titanium iron antimonide (TiFeSb) (P63mc, no. 186)
functional: GGA-PBEsol
average DOS within approximately ±0.2 eV of the Fermi level: 0.796 states/eV per atom
degree of spin polarisation around E_F: -59.09 %
max. atomic spin moment m_s: 0.984 μB
MAE per atom (> 0 for easy axis): -0.040 meV per atom
K_u: -0.397 MJ/m³
orbital magnetic moment μ_L of the most magnetic species: 0.034 μB

L12 lanthanum tristannide (Pm-3m, no. 221)
functional: HSE
average volume per atom: 27 Å^3/atom
expt.: volume = 27.34 Å³/atom (diffraction)

Ti-Ni-Au compound Ti2Ni2Au (P4/mbm, no. 127)
functional: EAM (force field)
remark: without LO-TO splitting
highest Γ-point phonon frequency: 326 1/cm

Fe-Rh-Pd compound FeRhPd2 (P4/mmm, no. 123), spins 120° spiral
functional: GGA-PBEsol
magnetic moment: 0.0 Bohr magnetons per atom

lead monosulfide (PbS) (Cmcm, no. 63)
functional: r2SCAN+rVV10
length of lattice vector a: 4.134 angstrom
length of lattice vector b: 11.75 angstrom
c: 4.264 angstrom
crystal density: 7.675 g/cc
average nearest-neighbour interatomic distance: 2.685 angstrom
shortest Pb–X distance (X in the first shell): 2.685 angstrom
expt.: PbS (galena, Fm-3m): density = 7.57 g/cm³ (X-ray cell)

Ti-Fe-Ir compound TiFe4Ir (F-43m, no. 216), +2.4% uniaxial strain along [001], other dimensions held
functional: GGA-PBEsol
average nearest-neighbour interatomic distance: 2.457 angstrom
shortest Ir–X distance (X in the first shell): 2.735 angstrom
distance from iridium to the furthest atom in its first coordination sphere: 2.872 angstrom

SrMg2Sb2O8 (P-3, no. 147), on the lattice of SrMg2P2O8
functional: AM05
remark: doubtful
directional harmonic mean hole mass ⟨1/m_h*⟩⁻¹: 5.700 m0

lead cadmium telluride (Pb4CdTe5) (Immm, no. 71)
functional: PET-OMat-S (machine-learned potential)
average volume per atom: 34 Å^3/atom

Pu3Si2 (P4/mbm)
functional: PET-OMat-S (machine-learned potential)
lowest q = 0 optical phonon frequency ν_opt (minus sign if imaginary): 32.32 1/cm

hafnium titanium nitride (HfTi2N3) (C2/m, no. 12), -0.5% biaxial strain in the (010) plane
functional: PET-OMat-S (machine-learned potential)
average volume per atom: 10 Å^3/atom

Ni-Sn compound Ni3Sn4 (C2/m, no. 12), -3.6% uniaxial strain along [100], other dimensions held
functional: r2SCAN+rVV10
computed band gap: 0.0 eV
expt.: unstrained Ni3Sn4 (C2/m): band gap = 0 eV (metallic, no gap)

coronene (C24H12) (P21/c, no. 14), at 3 GPa
functional: r2SCAN+D3(BJ)
lowest q = 0 optical phonon frequency ν_opt (minus sign if imaginary): 55.57 1/cm

Be2Zn2STe3 (Pmm2), at 1 GPa
functional: mBJ
conduction-band effective mass: 0.44 m0

Mg3Al2SiO8 (Cm), +1% biaxial strain in the (010) plane, other dimensions held
functional: HLE16
remark: doubtful
directional harmonic mean hole mass ⟨1/m_h*⟩⁻¹: 3.633 m0

Cs-Na-Tl-Bi compound CsNaTlBi (R3m, no. 160)
functional: BEEF-vdW
directional harmonic mean hole mass ⟨1/m_h*⟩⁻¹: 0.484 m0

TiAl3-type VPt3, -1% uniaxial strain along [001]
functional: GGA-PBEsol
average volume per atom: 14 Å^3/atom
expt.: unstrained VPt3 (I4/mmm): volume = 14.36 Å³/atom (diffraction)

Pu-Rh compound PuRh3 (Pm-3m, no. 221)
functional: r²SCAN
remark: without LO-TO splitting
highest Γ-point phonon frequency: 181 1/cm

scandium copper oxide (ScCu2O4) (I41/a, no. 88), on the lattice of GdCu2O4
functional: PBEsol+DMFT
largest screened d-shell local moment in the paramagnetic phase: 0.339 μB
instantaneous d-shell moment (maximum over sites): 0.865 μB
quasiparticle mass enhancement: 2.117

CsMnCl3 (Pm-3m), +3% biaxial strain in the (001) plane, other dimensions held
functional: PBEsol+DMFT
largest screened d-shell local moment in the paramagnetic phase: 4.865 μB
instantaneous d-shell moment (maximum over sites): 4.878 μB

Mg-Ti-Cd compound Mg2TiCd (P4/mmm, no. 123)
functional: MACE-MPA-0 (machine-learned potential)
stiffness matrix element C44: 51.58 GPa
Poisson's ratio ν_H in the Hill approximation: 0.268

chromium molybdenum boride (CrMoB4) (P6/mmm, no. 191)
functional: r2SCAN+SOC
average DOS within approximately ±0.4 eV of the Fermi level: 0.372 states/eV per atom
max. atomic spin moment m_s: 2.167 μB
magnitude of the largest atomic orbital magnetic moment: 0.007 μB

CB4Cl6O (R3m, no. 160), +1.5% shear strain between [11-20] and [0001]
functional: HSE06+D3
computed E_g (direct): 5.472 eV
E_strained − E_unstrained: 0.038 meV per atom
shear stress σ_s: 0.035 GPa

Ge3Si (C2/m, no. 12)
functional: r²SCAN
computed E_g (direct): 0.740 eV

chromium titanium tantalum carbide (CrTiTaC3) (Imm2, no. 44)
functional: PBEsol+DMFT
largest screened d-shell local moment in the paramagnetic phase: 1.469 μB
instantaneous d-shell moment (maximum over sites): 2.329 μB